Computed values

DFT-r2SCAN run on SrTcO3 (space group Pnma) finished: mean atomic volume = 12.4 Å³/atom
DFT-r2SCAN run on orthorhombic SrV2O5 (strontium vanadium oxide) (space group No. 59) finished: mean atomic volume = 13.3 Å³/atom
DFT-r2SCAN run on TaMo3 (space group Pm-3n) finished: mean atomic volume = 16.5 Å³/atom
DFT-r2SCAN run on cubic indium germanate finished: mean atomic volume = 10.5 Å³/atom; vs expt.: In2Ge2O7 (C2/m): volume = 12.54 Å³/atom (diffraction)
r²SCAN+rVV10 run on monoclinic antimony(III) sulfide (Sb2S3) (space group No. 14) finished: mean atomic volume = 26.1 Å³/atom; vs expt.: Sb2S3 (Pnma): volume = 24.30 Å³/atom (diffraction)
DFT-r2SCAN run on KInCr2O8 (space group R-3) finished: mean atomic volume = 14.3 Å³/atom
r²SCAN+rVV10 run on cubic Mg3ZnTe4 (magnesium zinc telluride) (space group No. 215) finished: mean atomic volume = 32.1 Å³/atom
r²SCAN+U run on tetragonal Ba2CuTeO6 (space group No. 139) finished: mean atomic volume = 13.6 Å³/atom; vs expt.: Ba2CuTeO6 (I4/m): volume = 13.50 Å³/atom (diffraction)
DFT-r2SCAN run on monoclinic CdZn2S3 (cadmium zinc sulfide) (space group No. 9) finished: mean atomic volume = 21.3 Å³/atom
DFT-r2SCAN run on GaRuO4 (space group Cmmm) finished: mean atomic volume = 10.4 Å³/atom
DFT-r2SCAN run on monoclinic CuMg2IrO6 (copper magnesium iridium oxide) (space group No. 14) finished: mean atomic volume = 10.3 Å³/atom
DFT-r2SCAN run on tetragonal Ni5Zn2Si (nickel zinc silicide) (space group No. 139) finished: mean atomic volume = 11.0 Å³/atom
optB86b-vdW run on smithsonite (zinc carbonate) finished: mean atomic volume = 9.5 Å³/atom; vs expt.: volume = 9.39 Å³/atom (diffraction)
r²SCAN+rVV10 run on monoclinic MgRhP (magnesium rhodium phosphide) (space group No. 14) finished: mean atomic volume = 15.1 Å³/atom
r²SCAN+rVV10 run on tetragonal Ag2HgSnS4 (silver mercury tin sulfide) (space group No. 121) finished: mean atomic volume = 24.3 Å³/atom
DFT-r2SCAN run on Ti3GaN (space group Cmcm) finished: mean atomic volume = 13.5 Å³/atom
PBE0 run on tetragonal Ba5Dy8Zn4O21 (barium dysprosium zinc oxide) (space group No. 87) finished: mean atomic volume = 14.2 Å³/atom; vs expt.: volume = 14.36 Å³/atom (diffraction)
DFT-r2SCAN run on tetragonal CaNiSiN (space group No. 129) finished: mean atomic volume = 13.9 Å³/atom
r²SCAN+rVV10 run on tetragonal MnAl3 intermetallic (space group No. 139) finished: mean atomic volume = 14.3 Å³/atom
DFT-r2SCAN run on orthorhombic YMnO3 (space group Pnma) finished: mean atomic volume = 11.3 Å³/atom; vs expt.: YMnO3 (P63cm): volume = 12.37 Å³/atom (180 K, diffraction)
r²SCAN+rVV10 run on hexagonal titanium(II) sulfide (TiS) (space group No. 187) finished: mean atomic volume = 14.7 Å³/atom; vs expt.: TiS (R-3m): volume = 14.86 Å³/atom (diffraction)
DFT-r2SCAN run on MnAl2Si (space group P21/c) finished: mean atomic volume = 14.8 Å³/atom
r²SCAN0 run on Cs2LiGa3F12 (space group R-3m) finished: mean atomic volume = 14.6 Å³/atom
DFT-r2SCAN run on trigonal Y9In3O2 (yttrium indium oxide) (space group No. 164) finished: mean atomic volume = 24.0 Å³/atom
r²SCAN+rVV10 run on zinc-blende CdS (space group F-43m) finished: mean atomic volume = 25.0 Å³/atom; vs expt.: volume = 24.81 Å³/atom (diffraction)
DFT-HSE06 run on tetragonal Ga2SbP (space group No. 122) finished: mean atomic volume = 24.2 Å³/atom
r²SCAN+rVV10 run on GeF2 (space group P212121) finished: mean atomic volume = 15.2 Å³/atom; vs expt.: volume = 16.73 Å³/atom (diffraction)
r²SCANh run on chalcopyrite copper aluminum telluride finished: mean atomic volume = 27.4 Å³/atom
r²SCAN+rVV10 run on monoclinic CsAgTe2 (cesium silver telluride) (space group No. 12) finished: mean atomic volume = 36.5 Å³/atom
DFT-r2SCAN run on tetragonal ScZrTi2As2 (scandium zirconium titanium arsenide) (space group No. 107) finished: mean atomic volume = 17.8 Å³/atom
r²SCAN+rVV10 run on rhombohedral Ni2Bi3 intermetallic (space group No. 167) finished: mean atomic volume = 21.8 Å³/atom
HSEsol run on Mg3ZnS4 (space group P-43m) finished: mean atomic volume = 21.5 Å³/atom